According to DFT-r2SCAN, TaNb2W3 in C2/m has a mean density of states in a window of roughly ±0.4 eV centred on E$_{F}$ of 0.685 states/eV per atom and a configurational energy (Amm2 ordering taken as zero) of 0.429 meV per atom.
According to vdW-DF-C09, Ge$_{2}$V$_{2}$Te$_{5}$ in No. 164 (P-3m1 order with 0% unlike pairs) (remark: doubtful: it includes the strain energy of another functional's geometry) has a heat of formation of 0.0 eV per atom.
According to DFT-r2SCAN, a nanosheet of Sc$_{2}$BiSbSe$_{4}$Te$_{2}$ (+2% biaxial strain in its plane) (remark: doubtful) has an ionization energy of 4.9 eV.
At the PBE+U level, LiAgMnO2 in C2/c shows a volume per atom of 13 Å^3/atom.
At the PW91 level, a nanosheet of VReSe$_{2}$S$_{2}$ (+1% uniaxial strain in its plane, at right angles to a shortest lattice vector) (remark: doubtful) shows an ionization energy of 5.3 eV.
At the DFT-PBE level, CuAlNCl in No. 160 shows a mean density of states in a window of roughly ±0.2 eV centred on E$_{F}$ of 0.551 states/eV per atom and a mean Fermi speed of 1.721 10⁵ m/s.
According to DFT (LDA), hexagonal LaCl$_{3}$ has a volume per atom of 25 Å^3/atom.
At the DFT-r2SCAN level, Sc$_{2}$InAlO$_{6}$ in No. 146 shows a calculated minimum direct band gap of 4.638 eV.
According to DFT-PBEsol, Cd$_{3}$F$_{2}$Br$_{4}$ in No. 139 (+2.4% biaxial strain in the (001) plane) has an ε$_{⊥}$ (normal to the (001) plane) of -0.562 %.
According to DFT-PBEsol, hexagonal V$_{2}$N has a mean density of states in a window of roughly ±0.2 eV centred on E$_{F}$ of 0.544 states/eV per atom.
At the RPBE level, stannite-type Cu$_{2}$ZnSnS$_{4}$ (+0.8% biaxial strain in the (100) plane) shows a strain energy of 0.621 meV per atom and a mean in-plane stress (negative in compression) of 0.577 GPa.
At the DFT-PBEsol level, AsGa$_{2}$AlN$_{4}$ in No. 6 shows a calculated band gap of 0.4 eV.
At the optB88-vdW level, 2H-CuAlO$_{2}$ (-4.5% uniaxial strain along [0001]) shows a lowest q = 0 optical phonon frequency ν$_{opt}$ (minus sign if imaginary) of 43.77 cm-1.
At the PET-OMat-S (machine-learned potential) level, BaAg2In in R-3m shows a stiffness matrix element C44 of 9.47 GPa, a polycrystalline Poisson's ratio ν (Hill average) of 0.356, a polycrystalline longitudinal elastic wave velocity v$_{l}$ of 2.876 km s⁻¹, a polycrystalline transverse sound velocity of 1.362 km s⁻¹ and an elastic Debye temperature θ$_{D}$ of 147.2 K.
According to DFT-PBEsol, CaSnZr$_{2}$O$_{6}$ in No. 123 (remark: doubtful) has a reciprocal of the direction-averaged inverse hole effective mass of 1.542 m_e.
At the DFT (LDA) level, MgCd$_{3}$Se$_{4}$ in No. 156 shows a volume per atom of 27 Å^3/atom.
According to HSE06@PBE, a sheet of Tl3Ga3Se4Te2 (remark: doubtful) has an electron affinity χ of 4.9 eV.
At the DFT-PBE level, NbCrCSi in No. 123 shows a heat of formation of 0.2 eV per atom.
At the SevenNet-0 (machine-learned potential) level, Mn$_{6}$FeNi$_{7}$ in No. 123 (remark: doubtful: it relaxed to a cell whose proportions differ from the given one's by over 8%) shows a heat of formation of 0.0 eV per atom.
At the rVV10 level, Ti$_{2}$CO$_{2}$ in No. 139 shows a mean density of states in a window of roughly ±0.2 eV centred on E$_{F}$ of 0.143 states/eV per atom.
At the DFT-PBEsol level, L12 TiAl$_{3}$ shows a polycrystalline transverse sound velocity of 4.638 km s⁻¹ and an elastic Debye temperature θ$_{D}$ of 614.7 K. Experiment gives TiAl3 (I4/mmm) a Debye temperature of 681 K (single crystal, 295 K, from elastic constants, ultrasonic velocities).
According to DFT-PBEsol, AgLiTaNbO6 in R3 has a ρ of 6.634 g cm⁻³, a mean nearest-neighbour distance of 1.985 Å, a lattice parameter along the a axis of 5.305 Å, a cell parameter along the c axis of 14.93 Å and a ⟨d⟩ from the Ag site to its 6 NNs of 2.411 Å.
According to DFT-PBE, Mg3Cd2Zn3O8 in P3m1 (+3% uniaxial strain along [1-100], other dimensions held) has a mean nearest-neighbour distance of 2.028 Å, a shortest O–X distance (X in the first shell) of 1.996 Å and a maximum first-shell bond length around oxygen of 2.258 Å.
According to DFT-PBE, YScO$_{3}$ in No. 74 (remark: doubtful: it includes the strain energy of another functional's geometry) has a heat of formation of -3.5 eV per atom.
At the DFT-PBEsol level, Cs2RuCl6 in No. 225 shows an isotropic shear modulus μ (Hill approximation) of 6.48 GPa, an aggregate Young's modulus Y (VRH) of 16.61 GPa, a stiffness matrix element C11 of 19.20 GPa, a stiffness matrix element C12 of 9.37 GPa, a stiffness matrix element C44 of 7.80 GPa and a highest spin moment of any atom of 1.376 μ_B.
At the DFT-r2SCAN level, InGa$_{3}$N$_{4}$ in No. 215 shows a calculated minimum direct band gap of 1.290 eV. Measurements on In0.25Ga0.75N (alloy, wurtzite, P63mc) find a band gap of 2.71 eV (film, spectroscopic ellipsometry).
According to Stillinger-Weber (force field), HgZn$_{7}$Te$_{8}$ in No. 6 (+1.5% biaxial strain in the (010) plane) has a volume per atom of 29 Å^3/atom.
At the DFT-PBEsol level, rutile-type ZrO$_{2}$ (on the lattice of SnO2) (remark: without LO-TO splitting) shows a highest-frequency Γ mode without LO–TO splitting of 771 cm-1. When unstrained ZrO2 (monoclinic, P21/c) is measured, the highest zone-centre phonon is 757 cm⁻¹ (highest Raman-active mode, Raman spectroscopy).
According to DFT-PBEsol, CrTaS$_{4}$ in No. 65 has a volume per atom of 18 Å^3/atom.
According to optB88-vdW, KScZr2O6 in P4/mmm has a heat of formation of -3.3 eV per atom.
At the PET-MAD-S 1.6 (machine-learned potential) level, CaB$_{6}$ in No. 221 (on the lattice of LaB6) (remark: without LO-TO splitting) shows a highest-frequency Γ mode without LO–TO splitting of 1123 cm-1. Experimentally, unstrained CaB6 (Pm-3m) has a highest zone-centre phonon of 1291 cm⁻¹ (13 K, Raman scattering).
At the SevenNet-0 (machine-learned potential) level, Co$_{4}$GeSi$_{3}$ in No. 146 (at 8 GPa) (remark: without LO-TO splitting) shows a highest-frequency Γ mode without LO–TO splitting of 431 cm-1.